According to rev-vdW-DF2, a Ga substitutional on Nb in NbS3TeW in P3m1 (1 of 4 replaced) has a density of states within about 0.4 eV of the Fermi level of 0.273 states/eV per atom. At the r2SCAN level, rock-salt AsLa (remark: doubtful: the gap is so narrow that the bands may be crossed or inverted) shows a calculated smallest direct gap of 0.408 eV. At the PBEsol level, the Pb4SSe2Te (100) surface in I4/mmm (t_film = 6.2 Å) shows a calculated band gap of 1.00 eV. At the PBEsol level, Pb substituting for Cu in stannite Cu2ZnGeSe4 in I-42m (1 in 8) shows a lattice constant a of 5.651 Å, a lattice constant c of 11.31 Å, a mean distance from the doped site to its 4 nearest neighbours of 2.842 Å and a change in volume per atom of 5.214 %. According to r2SCAN, the face-centered tetragonal In (110) surface (t_film = 9.7 Å) has a density of states within about 0.2 eV of the Fermi level of 0.442 states/eV per atom. At the PBE level, YScN2 (yttrium scandium nitride) in P4/mmm (remark: doubtful: it includes the strain energy of another functional's geometry) shows a formation energy of -1.73 eV/atom. According to MACE-MPA-0 (machine-learned potential), Al2GaLu4O12Sc in R3 (remark: doubtful: the cell and its end members may not have kept one structure) has an energy of mixing from Lu2GaAlO6 and Lu2ScAlO6 in the R3 structure of 2.164 meV/atom. According to HSE06, the hexagonal-diamond Ge (11-20) surface (10.0-Å-thick slab passivated with hydrogen) has an electron affinity of 3.15 eV. According to PBE, LiLa2TaO6 (lithium lanthanum tantalum oxide) in P21/c (remark: doubtful: it includes the strain energy of another functional's geometry) has a formation energy of -3.09 eV/atom. At the HSE06@PBE level, the CdFSbSr (100) surface in P4/nmm (t_film = 8.9 Å) shows a calculated smallest direct gap of 1.082 eV. According to PBE, the (001) surface plane of Sc2AlN3 (scandium aluminum nitride) in I4/mmm (t_film = 13.1 Å) has a calculated smallest direct gap of 0.175 eV. According to r2SCAN, the CoGeIrSi (100) surface in P21 (t_film = 4.6 Å) has a mean distance to the nearest neighbour of 2.385 Å, a distance between the film's outermost nuclei of 3.170 Å and a shortest distance between two atoms of 2.301 Å. According to MEAM (force field), Li in Im-3m has a volume of 22.0 Å³/atom. Measurements on it find a volume of 21.05 Å³/atom (20 K, diffraction). At the PET-OMat-S (machine-learned potential) level, Hf3WAl2C2 (hafnium tungsten aluminum carbide) in P3m1 shows a bulk modulus of 152 GPa. At the r2SCAN+D3(BJ) level, Al substituting for Si in willemite-II Si3N4 in I-43d (1 in 24) shows a net spin moment of the cell of 1 μB and a largest spin moment on one atom of 0.058 μB. According to MACE-MPA-0 (machine-learned potential), HfMoCN in P3m1 has a bulk modulus of 259 GPa.